r²SCAN+U predicts that MnO in F-43m has a mean atomic volume of 13 Å³ per atom. As measured, MnO (Fm-3m) has a volume of 10.98 Å³/atom (diffraction). HSE06, with r²SCAN's spin-orbit correction predicts that ZnTe in R3m (light: 520, lifetime: 1, gap: HSE06, bands: semilocal) has a theoretical absorber band gap in the cell of 2.17 eV. In experiments on ZnTe (F-43m), the band gap is 2.26 eV.